DFT results

* Fe8Al3 [R-3m]: r²SCAN volume 12.1 Å³ per atom
* cubic Mo [#229]: r²SCAN volume 15.6 Å³ per atom [experiment: volume 15.57 Å³/atom (diffraction)]
* TiNbC2 [R-3m]: r²SCAN volume 10.7 Å³ per atom
* BiScSe3 [P21/m]: rev-vdW-DF2 volume 27.3 Å³ per atom
* orthorhombic ScV2O6 [#30]: r²SCAN+U volume 10.2 Å³ per atom
* monoclinic AgTe2 [#12]: r²SCAN+rVV10 volume 27.2 Å³ per atom
* monoclinic Ca4AsI5 [#12]: r²SCAN volume 36.9 Å³ per atom
* rhombohedral Mn3GeO6 [#146]: r²SCAN volume 10.2 Å³ per atom
* tetragonal Ti4NbIn3 [#139]: r²SCAN volume 18.4 Å³ per atom
* rhombohedral PbMgO3 [#148]: r²SCAN volume 12.2 Å³ per atom
* orthorhombic MnIrSi [#62]: r²SCAN volume 14.2 Å³ per atom
* stannite Cu2CdSiTe4: HSE06 volume 28.2 Å³ per atom
* cubic Ni2ZrO4 [#227]: r²SCAN+U volume 11.3 Å³ per atom
* YCdTl [P63mc]: r²SCAN volume 25.5 Å³ per atom
* Rb2MnF6 [P63mc]: r²SCAN+U volume 16.1 Å³ per atom [experiment: volume 15.67 Å³/atom (diffraction)]
* rhombohedral ordered ZnSe0.8S0.2 [#160]: r²SCAN volume 22.1 Å³ per atom